{"formula": "TaCr3VN5", "sg": "Cm", "case": "+3.6% uniaxial strain along [010]", "xc": "PBEsol", "distance from Ta to its farthest first-shell neighbor [angstrom]": 2.144, "average transverse strain [%]": -0.685}
{"formula": "GaBAs2", "sg": "P-4m2", "xc": "PBE", "remark": "doubtful", "ε_s": 14.9}
{"formula": "PbSe", "sg": "Cmcm", "case": "+2.4% uniaxial strain along [100]", "expt.": "unstrained PbSe (Fm-3m): volume = 28.71 Å³/atom (diffraction)", "xc": "r2SCAN+rVV10", "cell volume per atom [Å^3/atom]": 28.8}
{"formula": "ZrAl", "sg": "P4/mmm", "xc": "rSCAN", "DOS near E_F (about ±0.2 eV) [states/eV per atom]": 0.685, "Fermi-surface average of v_F [10⁵ m/s]": 5.259}
{"formula": "TiTaWMo", "sg": "Cmm2", "xc": "LDA", "distance from Ta to its farthest first-shell neighbor [angstrom]": 2.759}
{"formula": "ordered Mg0.25Zn0.75O", "sg": "P3m1", "case": "+1.6% biaxial strain in the (0001) plane, other dimensions held", "expt.": "Mg0.25Zn0.75O (alloy, wurtzite, P63mc): band gap = 3.8 eV (film, 300 K, optical absorption)", "xc": "GW (G₀W₀@PBEsol)", "calculated band gap [eV]": 2.44}
{"formula": "In", "sg": "I4/mmm", "expt.": "C33 = 45.15 GPa (tetragonal, single crystal, 300 K, adiabatic), C44 = 6.6 GPa (tetragonal)", "xc": "PBEsol", "C33 [GPa]": 50.01, "C44 [GPa]": 13.23}
{"formula": "WMoO2S2", "sg": "P-6m2", "case": "at 6 GPa", "xc": "vdW-DF2", "DOS near E_F (about ±0.2 eV) [states/eV per atom]": 0.167}
{"formula": "AgCuS", "sg": "Cmcm", "case": "at 5 GPa", "expt.": "AgCuS (Cmcm) at ambient pressure: volume = 18.00 Å³/atom (diffraction)", "xc": "PBEsol", "cell volume per atom [Å^3/atom]": 15.7}
{"formula": "Ba2ZnMoO6", "sg": "Fm-3m", "case": "at 16 GPa", "expt.": "Ba2ZnMoO6 (Fm-3m) at ambient pressure: highest zone-centre phonon = 785 cm⁻¹ (powder, Raman)", "xc": "r2SCAN", "remark": "without LO-TO splitting", "highest-frequency Γ mode without LO–TO splitting [cm^-1]": 862}
{"formula": "alpha-PbO", "sg": "P4/nmm", "case": "+1.5% biaxial strain in the (001) plane", "xc": "LDA", "remark": "without LO-TO splitting", "highest-frequency Γ mode without LO–TO splitting [cm^-1]": 410}
{"formula": "Hf2Zr5N7", "sg": "C2/m", "case": "+1.2% biaxial strain in the (010) plane", "xc": "PET-OMat-S (machine-learned potential)", "cell volume per atom [Å^3/atom]": 12.2}